{"compound": "rocksalt mercuric sulfide", "method": "r2SCAN", "atomic volume [Å³/atom]": 21.2, "experiment": "HgS (F-43m): volume 25.05 Å³/atom (diffraction)"}
{"compound": "Co4Pt5In", "space_group": "P4/mmm, No. 123", "method": "HSE06", "remark": "doubtful: the cell isn't fully relaxed", "atomic volume [Å³/atom]": 14.6}
{"compound": "zincblende Si0.5Sn0.5", "system": "+1.5% biaxial strain parallel to (111)", "method": "HSE06", "atomic volume [Å³/atom]": 27.7}
{"compound": "Hf2ZrSnS8", "space_group": "P1, No. 1", "system": "P1 configuration", "method": "r²SCAN+D3(BJ)", "atomic volume [Å³/atom]": 22.6}
{"compound": "Hf3Nb2C3N2", "space_group": "I4/mmm, No. 139", "method": "r2SCAN", "atomic volume [Å³/atom]": 11.7}
{"compound": "CrFePt6", "space_group": "P4/mmm", "system": "+0.8% biaxial strain in the (110) plane", "method": "MACE-MPA-0 (machine-learned potential)", "atomic volume [Å³/atom]": 15.1}
{"compound": "lithium orthoniobate", "space_group": "I4/mmm, No. 139", "method": "vdW-DF2", "atomic volume [Å³/atom]": 9.8, "experiment": "Li3NbO4 (C2/m): volume 9.39 Å³/atom (20 K, diffraction)"}
{"compound": "Mg3TeSe2", "space_group": "Immm, No. 71", "system": "+1% biaxial strain parallel to (010)", "method": "r2SCAN", "atomic volume [Å³/atom]": 22.7}
{"compound": "Ta5Pb", "space_group": "Cmmm, No. 65", "method": "r2SCAN", "atomic volume [Å³/atom]": 18.8}
{"compound": "Sc4Sb2PTe", "space_group": "P4/mmm, No. 123", "method": "PET-OMAD-S (machine-learned potential)", "atomic volume [Å³/atom]": 22.9}
{"compound": "Mn3AlB4", "space_group": "Pmmm, No. 47", "method": "LDA", "atomic volume [Å³/atom]": 8.1}
{"compound": "SrMn3O4", "space_group": "P4/mmm, No. 123", "method": "PBEsol", "atomic volume [Å³/atom]": 13.0}
{"compound": "NaSrHgBi", "space_group": "F-43m", "system": "-4.5% biaxial strain in the (001) plane", "method": "r2SCAN", "atomic volume [Å³/atom]": 28.8}
{"compound": "Sc6WO12", "space_group": "R-3, No. 148", "system": "-2% uniaxial deformation along [1-100]", "method": "r2SCAN", "atomic volume [Å³/atom]": 11.3, "experiment": "unstrained Sc6WO12 (R-3): volume 11.64 Å³/atom (diffraction)"}
{"compound": "Cu2ZnGeTe4", "space_group": "Ama2, No. 40", "method": "SevenNet-l3i5 (machine-learned potential)", "atomic volume [Å³/atom]": 28.3}
{"compound": "C10H8BrN3O2", "space_group": "P21/m, No. 11", "system": "+2% biaxial strain parallel to (001)", "method": "r²SCAN+D3(BJ)", "atomic volume [Å³/atom]": 10.9, "experiment": "unstrained C10H8BrN3O2 (P21/m): volume 11.20 Å³/atom (250 K, diffraction)"}
{"compound": "BiSF", "space_group": "P3m1", "method": "BLYP+D3", "atomic volume [Å³/atom]": 22.4}
{"compound": "FeNb2Se6", "space_group": "C2/m", "method": "r²SCAN+rVV10", "atomic volume [Å³/atom]": 22.0}
{"compound": "In3BN2P2", "space_group": "P3m1", "system": "at 3 GPa", "method": "TM", "atomic volume [Å³/atom]": 16.4}
{"compound": "Sr3Zn2Sn2", "space_group": "Immm, No. 71", "system": "+1.5% biaxial strain parallel to (001)", "method": "BEEF-vdW", "atomic volume [Å³/atom]": 32.9}
{"compound": "CO2", "space_group": "P42/mnm", "method": "optB88-vdW", "atomic volume [Å³/atom]": 13.7, "experiment": "CO2 (Pa-3): volume 14.82 Å³/atom (150 K, diffraction)"}
{"compound": "K2CuC2O6", "space_group": "Fdd2, No. 43", "method": "r²SCAN+D3(BJ)", "atomic volume [Å³/atom]": 13.7, "experiment": "volume 14.11 Å³/atom (diffraction)"}
{"compound": "C3H4I2O2", "space_group": "P21/c, No. 14", "system": "at a pressure of 1 GPa", "method": "HSE06+D3", "atomic volume [Å³/atom]": 15.4, "experiment": "C3H4I2O2 (P21/c) at ambient pressure: volume 16.35 Å³/atom (130 K, diffraction)"}
{"compound": "InSbTe2", "space_group": "C2/m", "method": "PBEsol", "atomic volume [Å³/atom]": 36.3}